First-principles data

* ordered Sb2Se0.5Te2.5 (C2/m), (0 1 0) slab, 4.2 Å film: r2SCAN (remark: doubtful: it includes the strain energy of another functional's geometry) surface formation energy 0.15 J/m2
* MoSe2TaTe2 (P-6m2), Cl-on-Te substitution (ClTe), 1 in 8: PET-OMAD-S (machine-learned potential) (remark: doubtful: it includes the strain energy of another functional's geometry) substitution energy -0.29 eV
* Al2GaLi3O6 (C2/m), (0 1 0) slab, 4.3 Å film: PBE ionization potential 5.39 eV
* CaLi2O4Si (I-42m), (1 0 0) slab, 12.6 Å film: revPBE (remark: doubtful: it includes the strain energy of another functional's geometry) surface formation energy 0.82 J/m2
* Hf2O8SiTi (I-4m2): r2SCAN E_mix (ref. HfSiO4 and HfTiO4, both I41/amd) 11.79 meV/atom
* OS3Sn4, sheet: PBE electron affinity χ 3.31 eV
* CsBiF6, (11-20) film, about 8 Å thick, with Cl for the outermost F: PBEsol ionization potential 8.39 eV
* ordered Si0.5Ge0.5 (P3m1), (11-20) slab, 4.0 Å film, hydrogen-capped: SevenNet-0 (machine-learned potential) surface formation energy with respect to the bulk and H2 molecules 0.075 J/m2
* C15 HfW2 (Fd-3m), Y substituting for Hf, 1 in 8: PET-OMat-S (machine-learned potential) substitution energy 1.06 eV
* YNbO4 (P21), (001) surface, 5.3 Å film: PBEsol electron affinity χ 1.29 eV
* perovskite BaZrS3 (Pnma), (100) surface, 7.1 Å film: PBEsol calculated bandgap 1.57 eV; vs measured: bulk BaZrS3 (orthorhombic perovskite, Pnma): band gap = 1.96 eV (single crystal, 80 K, photoluminescence)
* B1 CdO, neutral Cd interstitial (Cd_i), 32-atom cell, O-rich: SCAN (remark: doubtful: it includes the strain energy of another functional's geometry) defect formation enthalpy ΔHf 7.47 eV
* B2 RhAl (Pm-3m), (110) surface, 8.5 Å film: r2SCAN workfunction 4.87 eV
* Ge3Si2Sn (P3m1), (11-20) slab, 8.1 Å film, hydrogen-capped: PBE electron affinity χ 3.36 eV
* Al3As2InSb2 (Cmm2): MACE-MPA-0 (machine-learned potential) G_VRH 25.53 GPa, Young's modulus (Voigt–Reuss–Hill average) 66.42 GPa, highest Gamma-point phonon wavenumber of the calculated cell 304.9 1/cm, E_mix (ref. Al3InSb4 and Al3InAs4, both P-43m) 29.18 meV/atom
* GeNiPdSi, (010) film, about 12 Å thick (on the ordered crystal's own axes), with V for the outermost Ge: PBE calculated bandgap 0.00 eV
* ordered Sn0.5Ge0.5 (P3m1), neutral Cu interstitial (Cu_i), 24-atom cell, Ge-rich: PBEsol defect formation enthalpy ΔHf 1.25 eV
* InAlAsBi (R3m), (11-20) surface, 15.6 Å film: PBE electron affinity χ 4.28 eV
* CdTe (P3m1), neutral Cd on the Te site (CdTe), 36-atom cell: PBE (remark: doubtful) net spin magnetisation per cell 0.248 Bohr magnetons, largest single-site spin moment (m_max) 0.036 Bohr magnetons
* ordered In0.6Al0.4As (Imm2), (1 0 0) slab, 6.3 Å film: HSE06@PBE calculated lowest direct band-gap energy E_dir 1.165 eV
* ScAlN2 (P4/mmm), (110) surface, 19.3 Å film: r2SCAN+D3(BJ)-ATM ionization potential 3.73 eV
* CaO6SrTi2 (Fm-3m): PBEsol highest Gamma-point phonon wavenumber of the calculated cell 857.1 1/cm
* AuIrSn2Zr2 (R3m), (11-20) slab, 6.8 Å film: PBEsol avg. NN distance rNN 2.685 Å, geometric slab thickness excluding atomic radii 4.939 Å, separation of the closest pair of atoms 2.579 Å
* MoSSe (P-3m1), sheet, 2 layers: rSCAN calculated bandgap 1.32 eV; vs measured: MoSSe (P3m1): optical gap = 1.68 eV (film, 1 layer, photoluminescence)
* AsGa3PSb (P3m1): PBEsol lattice constant a 4.058 Å, c 9.965 Å
* B20 CoGe (P2_13), In-on-Ge substitution (InGe), 1 in 16: LDA (remark: doubtful) net spin magnetisation per cell 0.001 Bohr magnetons, largest single-site spin moment (m_max) 0.000 Bohr magnetons
* LaO3Y (R32), (10-10) slab, 5.2 Å film: WC electron affinity χ 1.25 eV
* NaTl-type LiZn, (1 1 1) slab, 14.2 Å film: LDA density of states within about 0.2 eV of the Fermi energy 0.344 states/eV per atom
* MgSeTe2Zn2 (Cm): r2SCAN lattice constant a 15.90 Å, b lattice parameter 4.290 Å, c 10.24 Å, ∠(a, c) of the conventional cell 105.4 °
* TaNbN2 (Pmma), neutral N vacancy (next to 4 Nb and 2 Ta), 32-atom cell: LDA density of states within about 0.4 eV of the Fermi energy 0.282 states/eV per atom
* ZnO (P42/mnm), neutral O interstitial, under +3% of biaxial strain in the (001) plane, 32-atom cell, O-rich: optB86b-vdW (remark: doubtful: it includes the strain energy of another functional's geometry) defect formation enthalpy ΔHf 1.09 eV
* La3Sc (Imm2): AM05 (remark: doubtful: it includes the strain energy of another functional's geometry) E_form 0.07 eV/atom